First-principles data

We ran PBEsol on LaLuO₃ (lanthanum lutetium oxide) in Pnma (+0.8% biaxial strain parallel to (010)) and found that its effective mass of electrons is 1.89 m0. We ran optB88-vdW on NaFeAs in P4/nmm and found that its volume is 17.4 A^3/atom. We ran LDA on SnSi₁₃ in R3 and found that its volume is 20.3 A^3/atom. We ran r2SCAN+rVV10 on MnFePt₃Ni₃ in P4̄m2 (constrained to the MnFeCo₃Ni₃ lattice) and found that its net spin moment is 1.20 μB per atom. We ran PBE+D3 on LuIn3 in Pm-3m (-1.2% biaxial strain in the (001) plane) (remark: doubtful) and found that its avg. Fermi velocity v_F is 7.381 10⁵ m/s. We ran r2SCAN+D3(BJ) on demicheleite-(I) (bismuth sulfoiodide) and found that its volume is 31.1 A^3/atom. Experiment gives it a volume of 29.62 Å³/atom (diffraction). We ran LDA on a two-dimensional structure of WMoTe₄ (biaxial in-plane strain ε = -1.6%) and found that its strain energy per atom is 6.699 meV per atom and its average in-plane stress (tensile positive) is -1.999 N/m. We ran PBE on TaWS4 in P-6m2 (+1% biaxial strain in the (0001) plane, other dimensions held) and found that its density of states within about 0.2 eV of the Fermi energy is 0.389 states/eV per atom. When anatase-type zirconium dioxide in I4₁/amd (+2% biaxial strain parallel to (001)) is calculated with PBEsol, the static dielectric constant is 17.9. When unstrained ZrO2 (phase not stated) is measured, the static permittivity is 24. We ran r2SCAN on MgHgSeTe in R3m (under uniaxial strain of -4.5% in the [11̄00] direction) and found that its theoretical smallest direct gap is 0.471 eV. We ran PBE on δ-WN in P-6m2 (+0.8% uniaxial strain along [1-100]) and found that its a is 2.888 Å, its cell parameter along the c axis is 2.899 Å, its density ρ is 15.77 g cm⁻³, its average nearest-neighbour interatomic distance is 2.204 Å, its shortest center-to-vertex distance in the W coordination polyhedron is 2.204 Å and its first-shell W bond distance (max.) is 2.211 Å. Measurements on unstrained WN (hexagonal, P-6m2) find a density of 15940 kg/m³. Measurements on unstrained WN (simple hexagonal, P-6m2) find a = 2.893, c = 2.826 Å (298 K). When HfRh3 in Pm-3m (at 12 GPa) is calculated with PBE, the volume is 14.6 A^3/atom. When HfRh3 (Pm-3m) at ambient pressure is measured, the volume is 14.96 Å³/atom (diffraction). We ran HSE06@PBE on a two-dimensional structure of InTeI (uniaxial strain ε_xx = +1.5%, x ∥ shortest lattice vector) and found that its conduction band minimum below the vacuum level is 4.07 eV. When a two-dimensional structure of In₃GaTe₂Se₂ (-1% in-plane uniaxial strain perpendicular to the shortest lattice vector) is calculated with PBE+D3 (remark: doubtful), the conduction band minimum below the vacuum level is 4.26 eV. When NaCu₃O₂ in R3̄m is calculated with PBEsol, the elastic stiffness coefficient c13 is 61.96 GPa, the elastic stiffness coefficient c33 is 79.89 GPa, the elastic stiffness coefficient c44 is 5.89 GPa, the Poisson's ratio ν_H in the Hill approximation is 0.457, the polycrystalline longitudinal sound velocity is 4.204 km s⁻¹ and the polycrystalline transverse sound velocity is 1.180 km s⁻¹. When RuCo2Pt2Si10 in I4mm (at 12 GPa) is calculated with MACE-MPA-0 (machine-learned potential), the volume is 13.8 A^3/atom. We ran PBE on Ag in Fm-3m and found that its elastic stiffness coefficient c44 is 46.19 GPa. As measured, Ag (Fm-3m) has a C44 of 46 GPa (fcc, single crystal). We ran rVV10 on GeBi2Te4 in R-3m (at 4 GPa) and found that its a is 4.320 Å, its cell parameter along the c axis is 40.44 Å, its density ρ is 7.631 g cm⁻³, its average nearest-neighbour interatomic distance is 3.031 Å, its shortest center-to-vertex distance in the Ge coordination polyhedron is 2.988 Å and its first-shell Ge bond distance (max.) is 2.988 Å. In the lab, GeBi2Te4 (hexagonal, R-3m) at ambient pressure shows a density of 7.54 g/cm³. In the lab, GeBi2Te4 (trigonal, R-3m) at ambient pressure shows a = 4.323 Å. We ran PBEsol on K₂CoNiO₄ in P3̄m1 (remark: doubtful) and found that its density of states within about 0.2 eV of the Fermi energy is 0.278 states/eV per atom and its degree of spin polarisation around E_F is 78.14 %. We ran rev-vdW-DF2 on orthorhombic germanium monosulfide in Pnma (-1.5% biaxial strain parallel to (100)) and found that its a is 10.62 Å, its b-axis length is 3.630 Å, its cell parameter along the c axis is 4.213 Å, its density ρ is 4.281 g cm⁻³, its average nearest-neighbour interatomic distance is 2.452 Å and its shortest center-to-vertex distance in the S coordination polyhedron is 2.452 Å. Experimentally, GeS (Pnma) has a = 10.47, b = 3.641, c = 4.297 Å (diffraction, on the paper's own axes). Experimentally, unstrained GeS (orthorhombic, Pnma) has a density of 4.24 g/cm³ (single crystal, calculated from X-ray cell). When MgTe in F-43m is calculated with PBE, the shear modulus (VRH average) is 12.51 GPa, the modulus of elasticity (Hill average) is 33.45 GPa, the elastic stiffness coefficient c11 is 44.35 GPa, the elastic stiffness coefficient c12 is 29.06 GPa and the elastic stiffness coefficient c44 is 17.40 GPa. We ran PBE+D3(BJ) on Mo2Se3Te in P3m1 (+1.2% uniaxial strain along [11-20]) and found that its a is 3.335 Å, its cell parameter along the c axis is 12.94 Å, its density ρ is 7.362 g cm⁻³, its average nearest-neighbour interatomic distance is 2.560 Å, its shortest center-to-vertex distance in the Mo coordination polyhedron is 2.526 Å and its first-shell Mo bond distance (max.) is 2.708 Å. When NaNbO₃ (sodium niobate) in R3c (+1.6% biaxial strain parallel to (0001)) is calculated with PBEsol, the a is 5.571 Å, the cell parameter along the c axis is 13.56 Å, the density ρ is 4.479 g cm⁻³, the average nearest-neighbour interatomic distance is 2.012 Å, the shortest center-to-vertex distance in the Na coordination polyhedron is 2.482 Å and the first-shell Na bond distance (max.) is 2.560 Å. When unstrained NaNbO3 (R3c) is measured, a = 5.481, c = 13.685 Å (12 K, neutron powder diffraction). When unstrained NaNbO3 (orthorhombic, Pbcm) is measured, the density is 4.55 g/cm³. We ran PBE on CuBr in Pa-3 (remark: without LO-TO splitting) and found that its highest optical phonon frequency at Γ is 178 cm^-1. Experimentally, CuBr (F-43m) has a highest zone-centre phonon of 138 cm⁻¹ (single crystal, 80 K, Raman).